[GGA-PBEsol] MgSn3S2Se2 [R-3m, #166]: density of states within about 0.2 eV of the Fermi energy = 0.052 states/eV per atom
[HSE06+D3] C2Cl4N3P [Cmcm, #63], uniaxially strained by -3% along [001]: calculated E_g^dir = 4.973 eV, hole effective mass m_h* harmonically averaged over directions = 1.965 mₑ, energy difference ΔE with respect to the unstrained lattice = 1.579 meV atom⁻¹, tension-positive uniaxial stress = -0.751 GPa
[r²SCAN] K2MgGeS4 [I-42m, #121]: G_VRH = 17.45 GPa, Young's modulus (Voigt–Reuss–Hill average) = 43.69 GPa, elastic modulus C11 = 52.98 GPa, elastic modulus C12 = 12.71 GPa, elastic modulus C13 = 10.78 GPa
[HSE] Ti3In [P4/mmm, #123]: atomic volume = 18.0 Å^3/atom
[TM] Co3Pd5 [P4/mmm], +3% biaxial strain in the (001) plane: magnetization M = 0.94 Bohr magnetons per atom
[HSE06+D3] C6H10N2O4 [Ibam], at 4 GPa: calculated E_g^dir = 2.397 eV
[LDA+SOC] CoIn [Pm-3m]: magnetization M = 0.10 Bohr magnetons per atom
[GGA-PBEsol] W5Cu [C2/m, #12] (remark: without LO-TO splitting): highest-frequency Γ mode without LO–TO splitting = 219 1/cm
[PET-OMat-S+D3(BJ) (machine-learned potential)] C9H6AuClN3PS3 [P-1, #2], at a pressure of 2 GPa: atomic volume = 12.4 Å^3/atom [observed: C9H6AuClN3PS3 (P-1) at ambient pressure: volume = 14.09 Å³/atom (100 K, diffraction)]
[GGA-PBEsol] orthorhombic tridymite (SiO2) [C2221, #20], uniaxially strained by +2% along [100]: calculated E_g^dir = 5.569 eV [observed: unstrained SiO2 (P42/mnm): optical gap = 8.75 eV (single crystal, 290 K, optical absorption threshold)]
[GGA-PBEsol] Fe2Ni9Si [P4/mmm, #123]: compression modulus = 228 GPa
[rVV10] FeBr3 [R-3, #148], at a pressure of 1 GPa: calculated E_g^dir = 0.434 eV
[GGA-PBEsol] GdPd2Si2 [I4/mmm, #139], uniaxially strained by -4.5% along [001]: atomic volume = 16.7 Å^3/atom
[PET-OMat-S (machine-learned potential)] FePd2Ni6 [C2/m, #12] (remark: without LO-TO splitting): highest-frequency Γ mode without LO–TO splitting = 257 1/cm
[r²SCAN] Li2CuAsS4 [I-42m, #121]: effective mass of electrons = 0.44 mₑ
[HSE] BaCrF6 [R-3m, #166], opposite spins on successive (10-10) layers: magnetization M = 0.00 Bohr magnetons per atom